First-principles data

TiBiO3 [Pm-3m, #221], at 4 GPa by r2SCAN meta-GGA -> density of electronic states g(E) within roughly 0.2 eV on either side of the Fermi level 0.460 states/eV per atom
C15 Laves phase Pd2Ba [Fd-3m, #227] by PET-OMat-S (machine-learned potential) -> cell volume per atom 22.3 Å3/atom
h-BN [P63/mmc], +2% uniaxial strain along [11-20], other dimensions held by r2SCAN meta-GGA (remark: doubtful) -> hole effective mass (harmonic mean over directions) 1.084 m₀
Ti2NbAl5 [Pmm2] by PET-OMAD-S (machine-learned potential) -> arithmetic mean of the Voigt and Reuss shear moduli 71.78 GPa, VRH-averaged elastic modulus E 177.7 GPa
Al2Ni [I4/mmm, #139], -1% biaxial strain in the (001) plane by DFT (PBEsol) (remark: without LO-TO splitting) -> maximum zone-center phonon frequency (no LO-TO splitting) 448 1/cm
MoFePb2O6 [C2/m, #12] by r2SCAN meta-GGA -> magnetic moment per atom 0.40 Bohr magnetons per atom
NbLaPb2O6 [Pmm2, #25], -2% uniaxial strain along [001] by DFT (PBE) -> E_strained − E_unstrained 0.782 meV per atom, uniaxial stress (tension positive) -0.676 GPa
Ga3Nd [Pm-3m, #221], -0.8% biaxial strain in the (001) plane by WC -> density of electronic states g(E) within roughly 0.4 eV on either side of the Fermi level 1.450 states/eV per atom, largest on-site spin moment 3.184 Bohr magnetons
Cs2Cu3FeO4 [Ibam] by PBE+U -> magnetic moment per atom 0.50 Bohr magnetons per atom
PtZrS4, two-dimensional crystal, +1% uniaxial strain in its plane, at right angles to a shortest lattice vector by DFT-LDA -> CBM depth below vacuum 5.46 eV
Ca5OSe4 [I4/mmm, #139], at 8 GPa by DFT (PBEsol) -> relative volume variation -10.98 %
bcc Fe [Im-3m], +2.4% uniaxial strain along [001] by DFT-LDA -> magnetic moment per atom 2.12 Bohr magnetons per atom; vs measured: unstrained Fe (Im-3m): saturation moment per atom 2.22 μB (magnetization)
KAsO2 [R-3m] by DFT (PBE) -> density ρ 4.119 g/cm³, mean distance to the closest neighbouring atom 2.361 Å, unit cell dimension a 3.325 Å, cell length c 18.45 Å, As-site bond length averaged over the 6 nearest neighbours 2.245 Å
In2NAs [P3m1, #156], on the lattice of In2NP by DFT-LDA -> density of electronic states g(E) within roughly 0.2 eV on either side of the Fermi level 0.164 states/eV per atom, Fermi velocity averaged over the Fermi surface 4.052 10⁵ m/s
ordered Zr0.25Ti0.75Si [Pmm2, #25] by DFT (PBEsol) -> formation energy -0.60 eV per atom
LuYIn2O6 [Imm2] by B3LYP+D3(BJ)-ATM -> calculated minimum direct band gap 4.079 eV